Calculations on the (11-20) surface of ScVC2 (R-3m) (6.1 Å film) with WC yield an electronic DOS in a window of about ±0.2 eV centered on the Fermi energy of 0.249 states/eV per atom.
With DFT (PBEsol), we obtain for the neutral Cd vacancy in CdNi<sub>3</sub>O<sub>4</sub> (Pm-3m, no. 221) (supercell of 32 atoms) an average nearest-neighbor outward relaxation at the defect site of -0.068 angstrom and a largest displacement of a host atom of 0.129 angstrom.
Calculations on the (010) surface plane of TaW<sub>3</sub> (Cmmm, no. 65) (9.0 Å thick film) with rev-vdW-DF2 yield a vacuum work function of 5.0 eV.
Calculations on the (110) surface plane of NbFeSb half-Heusler (12.6 Å thick film) with PBEsol+U (remark: doubtful) yield a vacuum work function of 4.2 eV.
With PET-OMat-S+D3(BJ) (machine-learned potential), we obtain for an As-on-Se substitution (site 1 of 3) in W<sub>3</sub>MoS<sub>5</sub>Se<sub>3</sub> (Cm, no. 8) (site fraction 1/6) a ΔE<sub>sub</sub> of 1.1 eV.
With MACE-MPA-0 (machine-learned potential), we obtain for a sheet of Mo2S3Se (Pmn21) (1 layer) (remark: doubtful: it includes the strain energy of another functional's geometry) a formation enthalpy of -0.8 eV atom⁻¹.
Calculations on a Ge-on-Sb substitution (site 1 of 2) in Ga<sub>3</sub>SbAs<sub>2</sub> (P3m1, no. 156) (12.5% Ge substitution) with DFT (PBEsol) (remark: doubtful) yield a net μ<sub>spin</sub> per cell of 0.325 Bohr magnetons and a max. atomic spin moment m<sub>s</sub> of 0.023 Bohr magnetons.
Calculations on the (110) surface plane of InP (6.3 Å thick film) with HSE06@PBE yield a calculated E<sub>g</sub> of 1.3 eV. When bulk InP (sphalerite, F-43m) is measured, the band gap is 1.35 eV (at Γ).
Calculations on ScGe<sub>2</sub>NbTe<sub>8</sub> (Cm, no. 8) with DFT (PBEsol) yield a Ge–neighbour distance averaged over the 4 closest atoms of 2.709 angstrom.
With DFT (PBE), we obtain for a Sn-on-Ga substitution in Ru<sub>3</sub>Ga (P6<sub>3</sub>/mmc, no. 194) (site fraction 1/6) a unit-cell edge length a of 5.484 angstrom, a unit-cell edge length c of 4.387 angstrom, a mean distance between the dopant and its 12 nearest neighbours of 2.773 angstrom and a relative change in mean atomic volume of 1.796 %.
Calculations on bct Sn (I4/mmm) with DFT (PBE) yield a unit-cell edge length a of 3.555 angstrom, a unit-cell edge length c of 4.389 angstrom, a ρ of 7.107 g/cm^3, a nearest-neighbor distance averaged over all atoms of 3.337 angstrom and a Sn–neighbour distance averaged over the 12 closest atoms of 3.410 angstrom. Experimentally, it has a = 3.182, c = 5.831 Å (diffraction). Experimentally, Sn (white tin (β, body-centred tetragonal), I41/amd) has a density of 7.3 g/cm³.
Calculations on V substituting for Hf (site 1 of 2) in Hf2Si3C5 (Cm) (1 in 6) with DFT (r2SCAN) yield a net μ<sub>spin</sub> per cell of 1 Bohr magnetons and a max. atomic spin moment m<sub>s</sub> of 0.572 Bohr magnetons.
With DFT (PBEsol), we obtain for PtPb<sub>4</sub> (P4/nbm, no. 125) a volume of 27 Å³ per atom. Measurements on PtPb4 (P4/nbm) find a volume of 26.55 Å³/atom (diffraction).
With DFT (LDA), we obtain for the (11-20) surface plane of Al<sub>4</sub>N<sub>3</sub>P (P3m1, no. 156) (4.9 Å thick film) a VBM depth below vacuum of 5.2 eV.
Calculations on a neutral interstitial N atom in Cu<sub>2</sub>As (P4/nmm, no. 129) (24-atom supercell, Cu-rich conditions) with r2SCAN+rVV10 (remark: doubtful: it includes the strain energy of another functional's geometry) yield an E<sub>form</sub> of 2.5 eV.
With DFT (PBEsol), we obtain for the (110) surface plane of B2 RuAl (Pm-3m, no. 221) (10.6 Å thick film) a vacuum work function of 4.8 eV.